orthorhombic tantalum silicide (Ta4Si) (space group Fmmm) by r²SCAN -> formation energy per atom -0.30 eV atom⁻¹
orthorhombic strontium mercury niobium oxide (SrHgNb2O7) (space group Imma) by G0W0 from r2SCAN -> calculated minimum direct gap minus fundamental gap from G0W0, excluding exciton binding 0.13 eV
inverse Heusler GaMnTi2, double counting: fixed, bands: pbesol, kelvin: 600 by PBEsol+DMFT at 600 K with a fixed double counting, paramagnetic -> energy gap from paramagnetic DMFT 0.0 eV, long-lived local magnetic moment (DMFT) 1.09 Bohr magnetons, instantaneous on-site magnetic moment m_inst (DMFT) 2.48 Bohr magnetons
monoclinic magnesium zinc sulfide (MgZn3S4) (space group C2) by PBEsol -> mass density 4.16 g cm⁻³, energy above the convex hull of competing phases 138 meV atom⁻¹
rhombohedral MnTi6C6N (space group R-3) by r²SCAN -> volume per atom 9.8 Å^3/atom
orthorhombic magnesium zinc oxide (Mg3Zn2O5) (space group Cmcm) by r²SCAN -> formation energy per atom -2.38 eV atom⁻¹
tetragonal magnesium cobalt nitride (MgCoN) (space group P42/mmc) by PBEsol -> formation energy per atom -0.34 eV atom⁻¹
monoclinic nickel hafnium telluride (NiHfTe4) (space group P21/m) by r2SCAN+rVV10 -> net spin moment 0.00 μB per atom
monoclinic lanthanum chromium titanium nitride (La3CrTiN6) (space group Cm) by r²SCAN -> mass density 6.38 g cm⁻³, E_coh 5.85 eV atom⁻¹, electronic DOS g(EF) 0.21 per eV per atom
tetragonal lanthanum cobalt germanide (LaCoGe) (space group I41md) by r²SCAN -> formation energy per atom -0.52 eV atom⁻¹
FeBSe3 (space group P-1) by r2SCAN+rVV10 -> maximum on-site magnetic moment 3.09 Bohr magnetons, net magnetization 0.00 T, ferromagnetic stabilization energy relative to the lowest competing magnetic order -262 meV per magnetic atom
tetragonal MnCr3V12Ta4B16 (space group I4/m) by r²SCAN -> bulk modulus B0 255 GPa
tetragonal bismuth indium telluride (Bi2InTe3) (space group I4/mmm) by r2SCAN+rVV10 -> volume per atom 32.3 Å^3/atom
monoclinic copper zirconium oxide (Cu2ZrO5) (space group P21/c) by r²SCAN -> volume per atom 11.2 Å^3/atom
orthorhombic lanthanum copper oxide (La2Cu2O5) (space group Pbam) by r2SCAN+U -> volume per atom 12.5 Å^3/atom; vs experimental value: volume 12.52 Å³/atom (296 K, diffraction)
rhombohedral barium magnesium iridium oxide (Ba2MgIrO6) (space group R-3m) by HSE06 -> net spin moment 0.00 μB per atom